Computed values

- TaICl6 in C2: HSE06 hybrid DFT computed band gap E<sub>g</sub> 2.74 eV
- KSbP<sub>2</sub>Se<sub>6</sub> in P2<sub>1</sub>, start: r²SCAN: GW (G₀W₀@r2SCAN) computed band gap E<sub>g</sub> 2.95 eV
- OsRe<sub>2</sub>V<sub>2</sub>Si in P-3m1: r2SCAN meta-GGA computed band gap E<sub>g</sub> 0.00 eV
- Cs2PtH6 in Fm-3m: HSE06 hybrid DFT computed band gap E<sub>g</sub> 4.88 eV
- PbIrRbH<sub>6</sub> in P6<sub>3</sub>mc: G0W0 with spin-orbit coupling computed band gap E<sub>g</sub> 3.24 eV
- Mg2B24C in P-4n2: GW (G₀W₀@r2SCAN) computed band gap E<sub>g</sub> 3.59 eV
- AlAsSe3 in Cmc21: DD-RSH-CAM with spin-orbit coupling computed band gap E<sub>g</sub> 1.72 eV
- BiLaS<sub>3</sub> in Pnma: HSE06 hybrid DFT computed band gap E<sub>g</sub> 2.21 eV
- VNa<sub>3</sub>SeS<sub>3</sub> in P2<sub>1</sub>: r2SCAN+rVV10 computed band gap E<sub>g</sub> 1.11 eV
- CsAs<sub>4</sub>O<sub>6</sub>Cl in P6/mmm: HSE06 hybrid DFT computed band gap E<sub>g</sub> 4.76 eV
- Bi<sub>2</sub>OS<sub>2</sub> in P4/nmm: evGW0 computed band gap E<sub>g</sub> 1.27 eV [experimental value: band gap = 0.99 eV (tetragonal layered, CeOBiS2 type, powder, diffuse reflectance)]
- Ti<sub>5</sub>La<sub>5</sub>KO<sub>18</sub> in R3: DD-RSH-CAM with spin-orbit coupling computed band gap E<sub>g</sub> 5.09 eV
- chalcopyrite zinc silicon diphosphide in I-42d: r2SCAN+rVV10 computed band gap E<sub>g</sub> 1.49 eV [experimental value: band gap = 2.07 eV (chalcopyrite, 298 K, pseudodirect, possibly indirect)]
- Na3TbHg2Pb2 in Fmmm: r2SCAN meta-GGA (remark: 4f levels left out) computed band gap E<sub>g</sub> 0.00 eV
- Ho3TaO7 in C2221: r2SCAN meta-GGA (remark: 4f levels left out) computed band gap E<sub>g</sub> 4.02 eV
- tetragonal CoSe in P4/nmm: r2SCAN meta-GGA computed band gap E<sub>g</sub> 0.00 eV